Crystal & Symmetry & System & Theory & Remark & Result & expt. \\
\hline
Nb2NaKO6 & R3m, #160 & - & DFT-PBE & - & formation energy per atom -2.54 eV/atom & - \\
AlGaInP3 & P3m1, #156 & - & DFT-PBE & - & calculated lowest direct bandgap 1.137 eV & - \\
BiSbSeTe2 & Pm & +3% shear strain between [010] and [100] & GLLB-SC & - & calculated lowest direct bandgap 0.254 eV & - \\
SnMo3S8 & P-6m2, #187 & +1% biaxial strain in the (0001) plane & rev-vdW-DF2 & - & mean atomic volume 19.2 A^3/atom & - \\
PbCrO4 & Cmmm, #65 & -1% biaxial strain in the (001) plane & DFT-PBEsol & - & cell length a 6.609 angstrom; length of lattice vector b 6.654 angstrom; lattice constant c 3.159 angstrom; calculated density 7.726 g/cm^3; mean distance to the closest neighbouring atom 1.940 angstrom; shortest center-to-vertex distance in the Pb coordination polyhedron 2.135 angstrom & unstrained PbCrO4 (crocoite, P21/c): density 6.06 g/cm³ (natural, Dundas) \\
C & R-3m & - & rev-vdW-DF2 & - & cell length a 2.465 angstrom; lattice constant c 20.55 angstrom; calculated density 2.213 g/cm^3; mean distance to the closest neighbouring atom 1.423 angstrom; shortest center-to-vertex distance in the C coordination polyhedron 1.423 angstrom; distance from C to its farthest first-shell neighbor 1.423 angstrom & C (graphite, P63/mmc): density 2.25 g/cm³ (fibre) \\
Pb7S4Se3 & R3m, #160 & - & SCAN & doubtful & mh* (harmonic average over directions) 0.121 m_0 & - \\
cubic SnBaO3 & Pm-3m, #221 & +0.5% uniaxial strain along [001] & HSE06@PBE & - & calculated lowest direct bandgap 2.907 eV & unstrained SnBaO3 (cubic perovskite, Pm-3m): smallest direct gap 3.1 eV (single crystal, optical transmission) \\
ZnCdAsI & R3m, #160 & - & PBEsol+D3 & - & stiffness matrix element C44 8.40 GPa; Poisson's ratio (Voigt–Reuss–Hill average) 0.346; longitudinal sound velocity vl (polycrystalline) 3.062 km s⁻¹; transverse acoustic velocity vT in polycrystalline form 1.485 km s⁻¹; elastic-constant Debye temperature TD 163.7 K & - \\
Sn3GeSi2N8 & Imm2 & +1.12% shear strain between [001] and [010] & DFT (LDA) & - & calculated lowest direct bandgap 1.010 eV & - \\
Bi4AsO4I & C2/m & +1.5% uniaxial strain along [001] & SevenNet-0 (machine-learned potential) & - & energy relative to the unstrained structure 0.846 meV atom⁻¹; axial stress under uniaxial loading (tensile positive) 0.853 GPa & - \\
Al8Ag2PtRu & C2, #5 & - & DFT-PBEsol & doubtful: it includes the strain energy of another functional's geometry & formation energy per atom -0.24 eV/atom & - \\
W3CsO9 & P6/mmm, #191 & -0.5% uniaxial strain along [0001] & DFT-PBEsol & - & cell length a 7.426 angstrom; lattice constant c 3.807 angstrom; calculated density 7.565 g/cm^3; mean distance to the closest neighbouring atom 2.021 angstrom; shortest center-to-vertex distance in the Cs coordination polyhedron 3.325 angstrom; distance from Cs to its farthest first-shell neighbor 4.173 angstrom & - \\
ordered Ge0.5Si0.5C & P-6m2, #187 & -0.75% biaxial strain in the (0001) plane & PBE+D3(BJ) & - & lowest q = 0 optical phonon frequency ν_opt (minus sign if imaginary) 50.36 1/cm; mean electronic dielectric constant ε∞ 8.969 & - \\
orthorhombic tridymite (SiO2) & C222_1, #20 & +3% uniaxial strain along [010] & DFT-PBEsol & - & energy relative to the unstrained structure 2.466 meV atom⁻¹; axial stress under uniaxial loading (tensile positive) 1.978 GPa & - \\
W4Se7Te & P3m1 & -4.5% biaxial strain in the (0001) plane & PBE+D3(BJ) & - & mh* (harmonic average over directions) 0.619 m_0; energy relative to the unstrained structure 64.64 meV atom⁻¹; average in-plane normal stress (+ tensile, − compressive) -12.21 GPa & - \\
rock-salt GaP & Fm-3m, #225 & - & MACE-MPA-0 (machine-learned potential) & - & modulus of rigidity (Hill average) 55.46 GPa; Hill-averaged Young's modulus 138.4 GPa; total energy per atom referenced to the zinc-blende (B3) structure 355.0 meV atom⁻¹; Poisson's ratio (Voigt–Reuss–Hill average) 0.248; longitudinal sound velocity vl (polycrystalline) 5.772 km s⁻¹; transverse acoustic velocity vT in polycrystalline form 3.341 km s⁻¹ & GaP (F-43m): shear modulus 56.5 GPa, Young's modulus 142 GPa, Poisson's ratio 0.31 (single crystal), longitudinal speed of sound 6.32 km/s (298 K), transverse speed of sound 3.75 km/s \\
Sc2BiLaO6 & P3m1, #156 & at 2.5 GPa & DFT-PBE & - & cell length a 3.642 angstrom; lattice constant c 11.90 angstrom; calculated density 6.481 g/cm^3; mean distance to the closest neighbouring atom 2.202 angstrom & - \\
AlGaO3 & R3c, #161 & -3% uniaxial strain along [0001] & DFT-PBE & doubtful & axial stress under uniaxial loading (tensile positive) -9.857 GPa & - \\
Sn2CdMgO6 & R3, #146 & -0.75% biaxial strain in the (10-10) plane & DFT-PBEsol & - & calculated lowest direct bandgap 1.828 eV & - \\
Hf2SnBaO6 & P4/mmm, #123 & at 5 GPa & DFT-PBE & doubtful & mh* (harmonic average over directions) 0.882 m_0 & - \\
Sn2Ge2SSe7 & Cm, #8 & +3% uniaxial strain along [001] & PBE+D3(BJ) & - & distance from Sn to its farthest first-shell neighbor 2.740 angstrom; average strain perpendicular to the loading direction -1.101 % & - \\
CoAl2O4 & Fd-3m & on the lattice of CoFe2O4 & DFT-PBEsol & doubtful & total magnetic moment per atom 0.43 μ_B/atom & - \\
Pt3SeS5 & - & isolated sheet, +0.75% biaxial strain in its plane & PET-OMat-S+D3(BJ) (machine-learned potential) & - & energy relative to the unstrained structure 1.328 meV atom⁻¹; mean in-plane stress (σxx + σyy)/2 (negative in compression) 0.756 N/m & - \\